DFT results

Experimentally, unstrained SiC (R3m) has a volume of 10.34 Å³/atom (diffraction). According to rev-vdW-DF2, SiC [P-6m2] (+0.5% uniaxial strain along [11-20]) has a cell volume per atom of 13.8 Å^3/atom.
According to optB88-vdW, LaPdGaSn [R3m] has an electronic density of states near the Fermi level (within about 0.2 eV) of 0.493 states/eV per atom and an average band velocity magnitude at E_F of 5.155 10⁵ m/s.
According to HSE06+D3(BJ), ordered PtSe₁.₂Te₀.₈ [P3m1] (at p = 2 GPa) has an electronic density of states near the Fermi level (within about 0.4 eV) of 0.240 states/eV per atom.
According to PET-MAD-S 1.6 (machine-learned potential), TaPtAl [F-43m] has a cell volume per atom of 18.4 Å^3/atom.
At the r2SCAN meta-GGA level, Li₅NBr₂ [Immm] (remark: without LO-TO splitting) shows a highest optical phonon frequency at Γ of 655 1/cm.
At the DFT (PBEsol) level, Bi₂Se₅ [Fdd2] shows an enthalpy of formation of -0.12 eV/atom.
According to PET-MAD-S 1.6 (machine-learned potential), Fr2LuAgI6 [Fm-3m] has a cell volume per atom of 43.6 Å^3/atom.
According to HSE06 hybrid DFT, Al4P2AsSb [Amm2] (+1.5% biaxial strain in the (001) plane) has a calculated min. direct gap of 1.339 eV.
At the HSE03+SOC level, SrLa₃Zn₂ [P4/mmm] shows an electronic density of states near the Fermi level (within about 0.2 eV) of 1.105 states/eV per atom.
According to DFT (PBEsol), LaNi2In [R-3m] has a stiffness matrix element C13 of 48.16 GPa, a stiffness matrix element C33 of 99.63 GPa, a stiffness matrix element C44 of 29.19 GPa, a Drude plasma energy ħω_p averaged over directions of 4.500 eV, an ab-plane unscreened plasma frequency of 5.078 eV and a Drude plasma frequency for light polarized along c of 3.031 eV.
At the MACE-MPA-0 (machine-learned potential) level, GeNi3Si2 [P4mm] shows a lowest optical-branch frequency at the BZ center (negative for an imaginary mode) of 77.80 1/cm.
At the r2SCAN+rVV10+SOC level, ordered Mg₀.₂₅Cd₀.₇₅S [C2/m] shows a cell volume per atom of 19.4 Å^3/atom.
According to r2SCAN meta-GGA, Fe₃MoAl₂ [P3m1] has an enthalpy of formation of -0.09 eV/atom.
At the SevenNet-l3i5 (machine-learned potential) level, ordered Rb₀.₅Na₀.₅Ag₂AuS₂ [C2/m] (remark: doubtful: the cell and its end members may not have kept one structure) shows a RbAg₂AuS₂–NaAg₂AuS₂ mixing energy (C2/m endmembers as reference) of 6.737 meV per atom.
According to DFT (PBEsol), AgZnInSe3 [Cm] has a G_VRH of 18.00 GPa, an E_VRH of 48.83 GPa, a VRH Poisson's ratio of 0.357, a polycrystalline P-wave velocity of 3.769 km s⁻¹, an aggregate shear-wave velocity V_S of 1.779 km s⁻¹ and a Debye temperature (elastic) of 202.4 K.
According to PET-OMAD-S (machine-learned potential), ordered KLiSe₀.₅Te₀.₅ [P4mm] has an incompressibility of 22 GPa.
When NbN (P-6m2) is measured, the volume is 10.44 Å³/atom (diffraction). At the HSEsol level, WC-type NbN [P-6m2] shows a cell volume per atom of 10.5 Å^3/atom.
At the AM05 level, Zn2HgAsI3 [Pm] (+2.4% biaxial strain in the (010) plane) shows a calculated E_gap of 0.75 eV.
According to DFT-LDA, Ti₂RhZn [Fm3̄m] (constrained to the Sc₂RhZn lattice) has a calculated E_gap of 0.00 eV.
According to MACE-MPA-0 (machine-learned potential), RhNiAl2 [Cmmm] has an enthalpy of formation of -0.86 eV/atom.
At the r2SCAN meta-GGA level, anti-Ruddlesden-Popper Ca₄Sb₂O (remark: without LO-TO splitting) shows a highest optical phonon frequency at Γ of 343 1/cm.
According to HISS+SOC, Ti₂WB₂ [P4/mbm] has an electronic density of states near the Fermi level (within about 0.2 eV) of 0.332 states/eV per atom.
At the r2SCANh level, rubidium hexafluorotantalate [Fm3̄m] (+3% strain along [111], no Poisson relaxation) shows a calculated E_gap of 8.28 eV.
At the r2SCAN+SOC level, NbV2Al3 [C2/m] shows a cell volume per atom of 15.0 Å^3/atom.